[r2SCAN] tetragonal FeCo [P4/mmm], no spin: crystal density = 9.61 g cm⁻³, cohesive energy = 4.08 eV per atom, N(EF) = 1.56 per eV per atom; vs experiment: FeCo (wairauite, Pm-3m): density 8.2 g/cm³
[the RPA on formation and cohesion (on r2SCAN's orbitals)] tetragonal Ca₄YSe₅ [I4/mmm]: formation energy from exact exchange plus RPA correlation (EXX+RPA) = -2.21 eV per atom, cohesive energy E_coh from ACFDT-RPA = 4.44 eV per atom
[HSE06] Ba5Bi2O2 [P4/mmm]: theoretical bandgap energy = 0.71 eV
[r2SCAN] hexagonal Mn₂V₃O₈ [P6₃mc]: ΔEf = -2.44 eV per atom
[r2SCAN] tetragonal Cd₃SiO₅(101) slab [P4/nmm]: E_vac − E_VBM = 6.00 eV
[r2SCAN+DMFT at 600 K, paramagnetic] monoclinic NiTeO₄ [P2₁/c]: maximum DMFT instantaneous local moment √⟨m_z²⟩ = 1.91 μB, largest dynamically screened local magnetic moment along a single axis in the paramagnetic phase (DMFT) = 1.87 μB, PM-phase electronic gap within DMFT = 2.2 eV
[r2SCAN] EuSnI4 [P21] (remark: the magnetic order is undecided): net magnetic moment μ = 1.17 Bohr magnetons per atom
[the RPA on the volume (on r2SCAN's orbitals)] Zn2TeS [Cm]: volume in the random-phase approximation = 23.77 Å^3/atom
[r2SCAN] elpasolite Cs₂NaScF₆: net magnetic moment μ = 0.00 Bohr magnetons per atom
[r2SCAN] tetragonal YAgTe₂ [P-42₁m]: crystal density = 6.27 g cm⁻³, ΔE vs. competing phases = 5 meV atom⁻¹, cohesive energy = 3.98 eV per atom; vs experiment: density 6.45 g/cm³ (tetragonal, AgGdTe2 type, X-ray)
[r2SCAN] monoclinic Al₂Si₂O₇ [C2/c]: ΔEf = -3.15 eV per atom; vs experiment: Al2Si2O7 (metakaolinite): formation enthalpy -792.7 kcal/mol (298 K)
[r2SCAN+rVV10] monoclinic InTeS [P2₁/c]: theoretical bandgap energy = 0.11 eV
[r2SCAN+U] tetragonal Sr₃Cr₂O₇ [I4/mmm]: G-modulus = 89 GPa, Young's modulus = 223 GPa
[HSE06] Ruddlesden–Popper Sr3V2O7 [I4/mmm]: ΔEf = -2.90 eV per atom
[r2SCAN] MnFe3Al [P21/c]: largest local moment = 3.32 μB, Js = 2.01 T, unsigned degree of spin polarisation at EF = 29 %, energy advantage of parallel spin alignment over the best alternative arrangement = 70 meV per magnetic atom
[r2SCAN+rVV10] tetragonal CsLiCdTe₂ [I-4m2]: bulk modulus K = 22 GPa
[G0W0 with spin-orbit coupling] monoclinic RbAgHfTe₃ [P2₁/m]: theoretical bandgap energy = 0.91 eV
[HSE06] orthorhombic Zn₂SnSiN₄ [Pmn2₁]: ΔEf = -0.41 eV per atom
[r2SCAN+rVV10] orthorhombic CON₆(100) slab [Pnma]: E_surf = 0.15 J/m^2
[r2SCAN+rVV10] rhombohedral Mg₃Ga₂Se₆ [R3]: crystal density = 3.98 g cm⁻³, ΔE vs. competing phases = 55 meV atom⁻¹, cohesive energy = 3.59 eV per atom
[HSE06+D3] tetragonal TmAgS₂ [I4₁md]: average volume per atom = 20.3 Å^3/atom
[r2SCAN] cubic AlV₂O₄: average volume per atom = 10.0 Å^3/atom; vs experiment: volume 9.82 Å³/atom (diffraction)
[r2SCAN+U] tetragonal MgMn₅O₈ [I-4m2]: crystal density = 4.55 g cm⁻³, ΔE vs. competing phases = 2 meV atom⁻¹
[r2SCAN] hexagonal Mg₉Si₅ [P6₃/m]: theoretical bandgap energy = 0.06 eV